Calculated properties

With SCAN0, we obtain for Na2CN2 in C2/m (-1% biaxial strain in the (001) plane) (remark: doubtful: the differences between the cells may be largely numerical noise or rounding) a theoretical minimum direct energy gap of 5.321 eV.
As measured, unstrained ZnO (P63mc) has a band gap of 3.44 eV (0 K). With GGA-PBEsol, we obtain for rock-salt ZnO in Fm-3m (-1.5% uniaxial strain along [001]) a theoretical minimum direct energy gap of 2.318 eV.
Calculations on wurtzite-derived ZnSiN2 (+4.5% shear strain between [001] and [100]) with GGA-PBEsol yield a theoretical minimum direct energy gap of 3.557 eV.
With LAK, we obtain for Sr4N2HBr in R-3m, #166 a theoretical minimum direct energy gap of 2.312 eV.
With GGA-PBEsol, we obtain for ZrHgAg2S2Te2 in C2, #5 a theoretical minimum direct energy gap of 0.370 eV.
With mBEEF, we obtain for PtNiBa2O6 in P3m1, #156 a theoretical minimum direct energy gap of 1.356 eV.
Measurements on MoAg2O4 (Fd-3m) find an optical gap of 3.38 eV (the highest of five samples, the lowest being 3.30 eV, at an unstated temperature, by diffuse reflectance, on a powder). With mBJ, we obtain for spinel MoAg2O4 a theoretical minimum direct energy gap of 3.254 eV.
Calculations on CO2 in Pbcn, #60 (at 2 GPa) with DFT-LDA yield a theoretical minimum direct energy gap of 6.661 eV.